Calculated properties

compound & symmetry & system & theory & remark & result & experiment \\
\hline
ReLaRb2N4 & I-4 & - & optB86b-vdW & - & theoretical smallest direct gap 1.914 eV & - \\
ZrO3 & Cmcm & under 4.5 GPa pressure & B1WC & - & theoretical smallest direct gap 4.793 eV & - \\
BeTe (beryllium telluride) & P-3m1 & - & HSE06+D3 & - & theoretical smallest direct gap 3.460 eV; hole mass (harmonic mean over directions) 0.345 m_e & BeTe (F-43m): smallest direct gap 4.1 eV (298 K) \\
PoSe2 & R-3m & +2% uniaxial strain along [1-100] & SCAN & - & theoretical smallest direct gap 0.352 eV & - \\
Bi2SrO4 & C2/m & (100) biaxial strain, ε = -2% & rMS-RPBEl & - & theoretical smallest direct gap 3.068 eV & - \\
PdSi3P4 & I-42m & - & DFT (PBEsol) & - & theoretical smallest direct gap 0.581 eV & - \\
HgMgRb2F6 & Fm-3m & - & HSE06 hybrid DFT & - & theoretical smallest direct gap 4.943 eV & - \\
Be4CdS3Te2 & Imm2 & sheared by +1.12% between the [001] and [100] axes & HSE06 hybrid DFT & - & theoretical smallest direct gap 2.102 eV; energy relative to the unstrained cell 0.377 meV/atom; shear stress 0.558 GPa & - \\
Mg3Se2S & Pm & - & DD-r2SCANH & - & theoretical smallest direct gap 4.698 eV & - \\
Zn4Ba2Si3GeO14 & Pm & - & HSE06 hybrid DFT & - & theoretical smallest direct gap 5.198 eV & - \\
Rh3CoP4S4 & R3 & - & HSE06 hybrid DFT & - & theoretical smallest direct gap 2.385 eV; hole mass (harmonic mean over directions) 0.398 m_e & - \\
ZnSe (zinc monoselenide) & P63mc & [11-20] axis strained uniaxially by -0.8% & HISS & - & theoretical smallest direct gap 2.937 eV & unstrained ZnSe (zincblende, F-43m): band gap 2.82 eV (0 K) \\
urea (CH4N2O) & P-421m & under 3 GPa pressure & HSE06+D3 & - & theoretical smallest direct gap 6.890 eV; hole mass (harmonic mean over directions) 4.415 m_e & CH4N2O (P-421m) at ambient pressure: optical gap 6.18 eV (optical data) \\
GeBi2Sb2Te7 & P3m1 & - & PBE0@PBE & - & theoretical smallest direct gap 1.176 eV & - \\
CuBC4N4 & P-43m & - & HSE06 hybrid DFT & - & theoretical smallest direct gap 4.943 eV & - \\
KIBr2 & P63/mmc & - & HSE06 hybrid DFT & - & theoretical smallest direct gap 2.881 eV & - \\
In2Cd2O5 & R3m & - & HSE06 hybrid DFT & - & theoretical smallest direct gap 1.596 eV & - \\
C7H8N4Te & P21 & -3% biaxial strain in the (010) plane & vdW-DF & - & theoretical smallest direct gap 1.578 eV & - \\
B20 iron monosilicide & - & [110] axis strained uniaxially by +1.5% & M06-SX & doubtful: the k-points may have missed a band edge, or a crossing of bands & theoretical smallest direct gap 2.130 eV & unstrained FeSi (cubic FeSi (B20), P213): smallest direct gap 0.07 eV (single crystal, 7 K, spectroscopic ellipsometry) \\
thortveitite-type scandium pyrosilicate & - & under 10 GPa pressure & optB88-vdW & - & theoretical smallest direct gap 4.797 eV & - \\
CdI2-type nickel(IV) oxide & - & +1.6% [1-100] uniaxial strain, lateral dimensions fixed & HSE06+D3 & - & theoretical smallest direct gap 2.739 eV; energy relative to the unstrained cell 3.125 meV/atom; uniaxial stress, positive in tension 6.203 GPa & - \\
GaInS3 & Cmc21 & (010) biaxial strain, ε = +2.4% & HSE06+D3(BJ) & - & theoretical smallest direct gap 2.495 eV & unstrained GaInS3 (P61): band gap 2.73 eV (imaging spectroscopic ellipsometry) \\
KRhS2 & R3m & - & r2SCAN meta-GGA & - & theoretical smallest direct gap 1.464 eV & - \\
SnSeO & P31 & +1% (0001) biaxial strain, out-of-plane dimension fixed & DFT-LDA & - & theoretical smallest direct gap 1.209 eV & - \\